First-principles data

formula, symmetry, system, functional, remark, result, measured
BaO6SnTi2, "Pmm2, no. 25", -, PBE, doubtful, hole mass (harmonic mean over directions) 0.982 m_e, -
ordered Ge0.75Si0.25O2, "R-3, no. 148", biaxially strained by +2.4% in the (0001) plane, PBEsol, -, "hole mass (harmonic mean over directions) 0.580 m_e; energy relative to the unstrained cell 16.80 meV/atom; mean in-plane stress, positive in tension 12.95 GPa", -
F3In, "Pm-3m, no. 221", biaxially strained by -3.6% in the (001) plane, PBEsol, doubtful, hole mass (harmonic mean over directions) 0.844 m_e, -
Cu7NaO4, "C2/m, no. 12", -, PBE+D3(BJ), -, hole mass (harmonic mean over directions) 1.151 m_e, -
PbAl2TiO6, R32, -, PBE, -, hole mass (harmonic mean over directions) 1.757 m_e, -
Rb2AgSb, Cmcm, -0.8% biaxial strain in the (100) plane, LDA, doubtful, hole mass (harmonic mean over directions) 2.333 m_e, -
InLaTe3, "P3m1, no. 156", -, PBE+D3(BJ), doubtful, hole mass (harmonic mean over directions) 0.512 m_e, -
O8Pb6Si, "P6_3mc, no. 186", -, PBE, doubtful, hole mass (harmonic mean over directions) 2.438 m_e, -
Sn3Ge3Si6N16, P1, -1.5% biaxial strain in the (010) plane, r²SCAN, doubtful, hole mass (harmonic mean over directions) 1.586 m_e, -
CuC5N3H4S, "P2_1, no. 4", P = 4 GPa, r2SCAN+D3(BJ), doubtful, hole mass (harmonic mean over directions) 1.521 m_e, -
As2BaNi2O8, "R-3, no. 148", fixed BaNi2P2O8 cell, PW91, -, hole mass (harmonic mean over directions) 5.643 m_e; largest spin moment on one atom 1.517 μB, "unstrained As2BaNi2O8 (R-3): ordered moment 2 μB (for Ni, 4.2 K, neutron diffraction)"
AlO6Pb2Ta, "P4/mmm, no. 123", biaxially strained by +1% in the (001) plane, r²SCAN, -, "hole mass (harmonic mean over directions) 0.486 m_e; energy relative to the unstrained cell 2.502 meV/atom; mean in-plane stress, positive in tension 3.665 GPa", -
ClCu3S3Te, "R3m, no. 160", "(10-10) plane strained biaxially by -2.4%, remaining dimensions unchanged", LAK, doubtful, hole mass (harmonic mean over directions) 0.794 m_e, -
ordered In0.5GaAl0.5O3, "R3, no. 146", -, r²SCAN, -, hole mass (harmonic mean over directions) 1.706 m_e, -
Na3LiBr4, P-43m, -, MS2, doubtful, hole mass (harmonic mean over directions) 1.868 m_e, -
C2SiTi, "P6_3mc, no. 186", -, PBE, -, hole mass (harmonic mean over directions) 0.691 m_e, -
ordered Hf0.25Zr0.5Ti0.25O2, "I-42m, no. 121", +3% axial strain in the [100] direction, PBEsol, -, "hole mass (harmonic mean over directions) 1.618 m_e; energy relative to the unstrained cell 9.767 meV/atom; uniaxial stress, positive in tension 9.856 GPa", -
2H-SSeW, "P6_3mc, no. 186", biaxially strained by -2% in the (0001) plane, GFN1-xTB (tight binding), doubtful, hole mass (harmonic mean over directions) 0.824 m_e, -
KAlMo2O8, P-3m1, -1.2% biaxial strain in the (0001) plane, LDA, doubtful, hole mass (harmonic mean over directions) 2.489 m_e, -
cubic perovskite BaO3Ti, -, biaxially strained by -1.5% in the (001) plane, r²SCAN, -, hole mass (harmonic mean over directions) 1.125 m_e, -
In4TeSeS2, -, sheet, r²SCAN, -, hole mass (harmonic mean over directions) 0.290 m_e, -
ordered MoSe1.5Te0.5, "P3m1, no. 156", "uniaxially strained by +1% along [11-20], zero transverse strain", vdW-DF-C09, -, hole mass (harmonic mean over directions) 1.073 m_e, -
Mg4SeTe3, P-4m2, -, WC, -, hole mass (harmonic mean over directions) 0.444 m_e, -
AlGa2P3, "P3m1, no. 156", strained +1.2% in shear between [11-20] and [1-100], PBE, -, hole mass (harmonic mean over directions) 0.267 m_e; energy relative to the unstrained cell 0.504 meV/atom; shear stress 0.649 GPa, -